Benchmark for YbIrSi (Pnma)

Volume: calculated: DFT-r2SCAN 17.44 Å³/atom | lab: 17.10 Å³/atom (diffraction)